DFT results

Within SevenNet-l3i5 (machine-learned potential), ZnNbF₆ [P312] (at 15 GPa) (remark: without LO-TO splitting) is found to have an ω_max(Γ) of 645 cm^-1.
Nb₂GaC MAX phase [P6₃/mmc] was studied in MACE-MPA-0 (machine-learned potential) (remark: without LO-TO splitting), where its ω_max(Γ) equals 509 cm^-1.
NiPdIn₄ [P4/mmm] was studied in SevenNet-0 (machine-learned potential) (remark: without LO-TO splitting), where its ω_max(Γ) equals 159 cm^-1.
Al [Pm-3n] was studied in DFT (PBEsol) (remark: without LO-TO splitting), where its ω_max(Γ) equals 446 cm^-1.
CdSc₂Ag [P4/mmm] (cell parameters taken from CdY₂Ag) was studied in WC (remark: without LO-TO splitting), where its ω_max(Γ) equals 158 cm^-1.
Within PET-OMAD-S (machine-learned potential), ordered Sc₀.₄In₀.₄Al₀.₂N [R-3m] (remark: without LO-TO splitting) is found to have an ω_max(Γ) of 648 cm^-1.
Within DFT (r2SCAN), V₃Pd₂ [I4/mmm] (cell parameters taken from V₃Au₂) (remark: without LO-TO splitting) is found to have an ω_max(Γ) of 299 cm^-1.
BN [F-43m] was studied in DFT (PBEsol) (remark: without LO-TO splitting), where its ω_max(Γ) equals 1047 cm^-1. Experiment gives it a highest zone-centre phonon of 1056 cm⁻¹ (zinc blende (cubic), Raman scattering).
CdZn₅SSe₅ [Cm] (+3.6% shear deformation between [001] and [010]) was studied in DFT (PBEsol) (remark: without LO-TO splitting), where its ω_max(Γ) equals 307 cm^-1.
Ag₂InO₄ [I4₁/a] was studied in DFT (r2SCAN) (remark: without LO-TO splitting), where its ω_max(Γ) equals 557 cm^-1.
Within DFT (r2SCAN), ZrAl₂Si [I4/mmm] (remark: without LO-TO splitting) is found to have an ω_max(Γ) of 338 cm^-1.
Within PET-OMat-S (machine-learned potential), Ga₄Al₂N₄SbP [Cm] ((100) biaxial strain, ε = +3%) (remark: without LO-TO splitting) is found to have an ω_max(Γ) of 581 cm^-1.
Mg₂Sc₂Ni [I4/mmm] ((001) biaxial strain, ε = +2%) was studied in hybrid DFT (HSE06) (remark: without LO-TO splitting), where its ω_max(Γ) equals 281 cm^-1.
Within PET-OMAD-S+D3(BJ) (machine-learned potential), ordered InAs₀.₈Sb₀.₂ [I-4m2] (remark: without LO-TO splitting) is found to have an ω_max(Γ) of 225 cm^-1.
Within DFT (PBEsol), Nb₂FePtSn₂ [I-42d] ((100) biaxial strain, ε = +3%) (remark: without LO-TO splitting) is found to have an ω_max(Γ) of 257 cm^-1.
In3GaAl2Sb6 [P3m1] was studied in DFT (PBEsol) (remark: without LO-TO splitting), where its ω_max(Γ) equals 311 cm^-1.
Within MACE-MPA-0 (machine-learned potential), TiNb2Co [Imm2] (on the lattice of TiMo2Co) (remark: without LO-TO splitting) is found to have an ω_max(Γ) of 281 cm^-1.
VNb [Cmmm] was studied in DFT (r2SCAN) (remark: without LO-TO splitting), where its ω_max(Γ) equals 242 cm^-1.
Within rVV10, HfSeTe [P3m1] (remark: without LO-TO splitting) is found to have an ω_max(Γ) of 192 cm^-1.
ordered K₀.₅Li₀.₅TlO [Cm] was studied in DFT (PBEsol) (remark: without LO-TO splitting), where its ω_max(Γ) equals 428 cm^-1.
ordered Zr₀.₇₅Ti₀.₂₅S₂ [R-3m] was studied in r2SCAN+D3(BJ) (remark: without LO-TO splitting), where its ω_max(Γ) equals 340 cm^-1.
Ti₃SeS [Cmcm] was studied in PET-OMat-S (machine-learned potential) (remark: without LO-TO splitting), where its ω_max(Γ) equals 347 cm^-1.
Within MACE-MPA-0 (machine-learned potential), AuPt₂Zn [I-4m2] ((001) biaxial strain, ε = -3%) (remark: without LO-TO splitting) is found to have an ω_max(Γ) of 158 cm^-1.
ilmenite NiTiO3 [R-3] (-1.5% uniaxial strain along [0001]) was studied in hybrid DFT (HSE06) (remark: not the ground state; without LO-TO splitting), where its ω_max(Γ) equals 725 cm^-1. When unstrained NiTiO3 (R-3) is measured, the highest zone-centre phonon is 705 cm⁻¹ (powder, Raman spectroscopy).
Within DFT (r2SCAN), Mg₃Au₂Cu [Cmmm] (cell parameters taken from Mg₃Ir₂Cu) (remark: without LO-TO splitting) is found to have an ω_max(Γ) of 352 cm^-1.
Within GFN1-xTB (tight binding), MoSSe [Cm] (+2.25% biaxial strain in the (100) plane, other dimensions held) (remark: doubtful: it relaxed to a cell whose proportions differ from the given one's by over 8%; without LO-TO splitting) is found to have an ω_max(Γ) of 357 cm^-1. Experiment gives MoSSe (Janus 2H-type monolayer, P3m1) a highest zone-centre phonon of 441 cm⁻¹ (monolayer, 298 K, Raman).
Within MACE-MPA-0 (machine-learned potential), HfNi₅ [Cmmm] (cell parameters taken from HfPd₅) (remark: without LO-TO splitting) is found to have an ω_max(Γ) of 124 cm^-1.
Within rev-vdW-DF2, SbP₅ [Cm] (remark: without LO-TO splitting) is found to have an ω_max(Γ) of 428 cm^-1.
Al4GaSb4As [Imm2] was studied in DFT (PBEsol) (remark: without LO-TO splitting), where its ω_max(Γ) equals 343 cm^-1.
Within DFT (r2SCAN), CdHg₂S₃ [Imm2] (remark: without LO-TO splitting) is found to have an ω_max(Γ) of 283 cm^-1.
Sn₄CdSeTe₄ [R3m] was studied in SevenNet-0 (machine-learned potential) (remark: without LO-TO splitting), where its ω_max(Γ) equals 149 cm^-1.
Li₅Pd [P-62m] was studied in HSE03 (remark: without LO-TO splitting), where its ω_max(Γ) equals 418 cm^-1.